{"formula": "GeSi3O8", "sg": "C2/m, No. 12", "case": "(001)-plane biaxial strain: -1.6%", "xc": "rigid-ion Morse (force field)", "average volume per atom [Å^3/atom]": 8.5}
{"formula": "CdS", "sg": "P63mc", "xc": "GGA-PBE", "average volume per atom [Å^3/atom]": 25.9, "experiment": "CdS (F-43m): volume 24.81 Å³/atom (diffraction)"}
{"formula": "Mo4Se5Te3", "sg": "Pm, No. 6", "xc": "rev-vdW-DF2", "average volume per atom [Å^3/atom]": 22.4}
{"formula": "Cu2CdSnO4", "sg": "P-3m1, No. 164", "case": "at 3 GPa", "xc": "PBE+D3(BJ)", "average volume per atom [Å^3/atom]": 12.3}
{"formula": "MgZn3O4", "sg": "P3m1, No. 156", "case": "(11-20)-plane biaxial strain: +1.2%", "xc": "rigid-ion Morse (force field)", "average volume per atom [Å^3/atom]": 11.8}
{"formula": "NbSi3C2Ge2", "sg": "P3m1, No. 156", "xc": "GFN1-xTB (tight binding)", "average volume per atom [Å^3/atom]": 15.3}
{"formula": "Na3Cl2F", "sg": "I4/mmm", "xc": "GGA-PBEsol", "average volume per atom [Å^3/atom]": 19.2}
{"formula": "CuGaCr2Se6", "sg": "R3", "case": "+0.5% uniaxial strain along [0001]", "xc": "MACE-MPA-0 (machine-learned potential)", "average volume per atom [Å^3/atom]": 21.0}
{"formula": "InGaNSb", "sg": "Pm", "xc": "GGA-PBEsol", "average volume per atom [Å^3/atom]": 21.8}
{"formula": "WMoO6", "sg": "P4mm, No. 99", "xc": "GGA-PBEsol", "average volume per atom [Å^3/atom]": 13.9}
{"formula": "W2Mo", "sg": "Fmmm", "case": "-3% uniaxial strain along [100]", "xc": "GGA-PBE", "average volume per atom [Å^3/atom]": 15.8}
{"formula": "MoSeTe", "sg": "R3m, No. 160", "case": "(0001)-plane biaxial strain: +2.4%", "xc": "PET-OMat-S+D3(BJ) (machine-learned potential)", "average volume per atom [Å^3/atom]": 22.4}
{"formula": "WP", "sg": "F-43m", "xc": "GGA-PBE", "average volume per atom [Å^3/atom]": 19.9, "experiment": "WP (Pnma): volume 14.39 Å³/atom (diffraction)"}
{"formula": "HfTi2NiSi4", "sg": "Pm, No. 6", "xc": "GGA-PBEsol", "average volume per atom [Å^3/atom]": 14.4}
{"formula": "wurtzite aluminum arsenide", "xc": "GGA-PBE", "average volume per atom [Å^3/atom]": 23.5, "experiment": "AlAs (F-43m): volume 22.67 Å³/atom (diffraction)"}
{"formula": "PbSi7", "sg": "I-42m", "xc": "PET-MAD-S 1.6 (machine-learned potential)", "average volume per atom [Å^3/atom]": 22.2}